Task: estimate the revPBE result for a (010)-oriented FeB-type YNi surface (space group Pnma) (film thickness 6.1 Å) (remark: doubtful: it includes the strain energy of another functional's geometry).
Answer: surface energy 1.17 J/m²

Q: What does HSE06@PBE give for a (11$\bar{2}$0)-oriented ordered In$_{0.5}$Ga$_{0.5}$N surface (space group P3m1) (film thickness 10.1 Å)?
A: The computed smallest direct gap is 1.664 eV.
When In0.5Ga0.5N (alloy, wurtzite, P63mc) is measured, the band gap is 1.75 eV (film, 295 K, optical absorption).

Task: estimate the PBEsol result for alpha-germanium(II) telluride (space group R3m).
Answer: formation energy -0.10 eV per atom
In the lab, it shows a formation enthalpy of -33.4 kJ/mol (298 K).

Task: estimate the rev-vdW-DF2 result for a tin-on-antimony substitution (SnSb) (site 2 of 2) in ordered Sb$_2$Se$_{1.5}$Te$_{1.5}$ (space group P$\bar{1}$) (1 of 12 replaced).
Answer: computed gap between filled and empty levels 0.000 eV

Task: estimate the r²SCAN result for a neutral Ni-on-Sb antisite in YNiSb (space group F-43m) (24-atom cell).
Answer: net spin moment of the cell 0.926 μB and largest spin moment on one atom 0.759 μB

Task: estimate the MS2 result for the (100) surface of ZnO (space group P42/mnm) (11.0 Å film) (remark: doubtful: it includes the strain energy of another functional's geometry).
Answer: surface energy 0.69 J/m²

Task: estimate the RPBE result for the (110) surface of TaWMo (space group Fmm2) (6.6 Å film) (remark: doubtful: it includes the strain energy of another functional's geometry).
Answer: surface energy 3.28 J/m²

Task: estimate the HSE03 result for ordered MgCd$_{0.5}$Zn$_{0.5}$TeO (space group Pm).
Answer: computed band gap 0.28 eV

Task: estimate the PBEsol result for MgNiF4 (space group Cmmm).
Answer: largest spin moment on one atom 1.722 μB

Q: What does PBE give for InScS$_3$ (space group P6$_3$/mmc)?
A: The lattice constant a is 4.163 Å and the lattice constant c is 15.74 Å.

Q: What does TPSS give for an antimony-on-magnesium substitution (SbMg) in chalcopyrite MgSnAs$_2$ (1 of 8 replaced) (remark: doubtful)?
A: The net spin moment of the cell is 0.016 μB and the largest spin moment on one atom is 0.002 μB.

Q: What does LDA give for hafnium trisulphide (space group P2$_1$/m)?
A: The formation energy is -1.51 eV per atom.

Q: What does PBEsol give for TiTaAlC (space group P$\bar{3}$m1)?
A: The lattice constant a is 3.056 Å and the lattice constant c is 13.76 Å.

Q: What does AM05 give for C substituting for N (3-fold site) in Sr6GaN5 (space group P63/mcm) (1 in 10) (remark: doubtful: it includes the strain energy of another functional's geometry)?
A: The substitution energy is 3.57 eV.

Q: What does SCAN give for a neutral hydrogen interstitial (H$_\text{i}$) in Ge$_2$SiC$_3$ (space group Cm) (36-site supercell, all Δμ = 0 relative to the elemental phases) (remark: doubtful: it includes the strain energy of another functional's geometry)?
A: The formation energy is 2.02 eV.

Q: What does PBE give for a (110)-oriented TiTaAl$_2$ surface (space group Pmmm) (film thickness 9.3 Å)?
A: The density of states within about 0.2 eV of the Fermi level is 0.899 states/eV per atom.

Task: estimate the PBEsol result for ordered In$_{0.5}$Al$_{0.5}$N (space group Pmc2$_1$).
Answer: volume 12.8 Å³ per atom

Q: What does AM05 give for A-type yttrium sesquioxide?
A: The hole mass (harmonic mean over directions) is 0.889 m_e.

Task: estimate the PBE+D4 result for the (010) surface of Ba3P4 (space group Fdd2) (9.2 Å film).
Answer: computed band gap 0.66 eV

Task: estimate the r2SCAN+D3(BJ) result for SbTe$_2$ (space group P$\bar{3}$m1).
Answer: density of states within about 0.4 eV of the Fermi level 0.530 states/eV per atom

Task: estimate the vdW-DF-cx result for Cu$_3$Sn (space group P6$_3$/mmc).
Answer: density of states within about 0.2 eV of the Fermi level 0.259 states/eV per atom

Q: What does PBEsol give for a (010)-oriented ditantalum pentoxide surface (space group Cmmm) (film thickness 13.1 Å)?
A: The electron affinity is 4.93 eV.
Experiment gives Ta2O5 (phase not stated) an electron affinity of 3.3 eV.

Task: estimate the PBEsol result for a free-standing 2D crystal of MoReSe$_4$ (space group Cm) (layer count 2).
Answer: work function 4.19 eV

Task: estimate the rev-vdW-DF2 result for SnPtS2Te2 (space group P2/m) (remark: doubtful).
Answer: lattice constant a 5.703 Å